Calculated properties

La$_2$Rh$_4$FeSb$_3$ (No. 115) / r²SCAN / volume per atom 21 Å^3/atom
V$_4$WCr$_3$N$_4$ (No. 38) / PBEsol+DMFT / largest lasting magnetic moment of any d shell in the paramagnetic regime 0.162 μ_B / largest instantaneous d-shell moment m$_{inst}$ 1.953 μ_B / QP mass enhancement 1.293
Sc2TiO5 (Cmcm) / rigid-ion Morse (force field) / compression modulus 177 GPa
HfVSn$_3$S$_{10}$ (No. 156) / r2SCAN+D3(BJ) / lattice parameter along the a axis 3.596 Å / unit-cell edge length c 29.07 Å / theoretical density 4.621 g cm⁻³ / mean nearest-neighbour (NN) spacing 2.523 Å
Li$_2$PbNb$_2$O$_7$ (No. 139) / PBEsol / volume per atom 12 Å^3/atom
C$_4$H$_{16}$B$_5$NO$_{11}$ (No. 1), under biaxial strain of +1.5% in the (001) plane / r2SCAN+D3(BJ) (remark: doubtful: the cell isn't fully relaxed) / volume per atom 9 Å^3/atom; vs experiment: unstrained C4H16B5NO11 (P1): volume 9.50 Å³/atom (120 K, diffraction)
CaCo$_2$O$_3$ (No. 65) / r²SCAN / total magnetic moment per atom 0.6 μB/atom
MoSnSSe$_3$ (No. 8), in the HfSnSSe$_3$ lattice / r2SCAN+rVV10 / mean nearest-neighbour (NN) spacing 2.499 Å / average nearest-neighbor distance at the 6-coordinate Mo site 2.562 Å
Ta10Si6C (P-31m) / PET-OMat-S (machine-learned potential) / volume per atom 15 Å^3/atom
Ga4Al2As3P3 (P3m1) / WC / harmonic mean of the directional hole effective masses 0.183 m_e
tetragonal Cu4IrNiAl6 (P4mm), in the Ru4IrNiAl6 lattice / HSE06 / theoretical electronic band gap 0.0 eV
Zr$_2$SnSSe$_5$ (No. 156) / GW (G₀W₀@HSE06) / theoretical direct band gap 1.907 eV
LuHI2 (P63/mmc), -0.8% uniaxial strain along [11-20] / rev-vdW-DF2 / volume per atom 25 Å^3/atom
Cs$_3$SeO$_4$F (No. 140) / HSE12s / theoretical direct band gap 6.556 eV
BeCd$_5$S$_2$Te$_4$ (No. 156) / HSE06 / theoretical electronic band gap 1.1 eV
TaC (P63/mmc), started as wurtzite / r²SCAN / formation energy from the elements -0.6 eV per atom; vs experiment: TaC (Fm-3m): formation enthalpy -35 kcal/mol (298 K)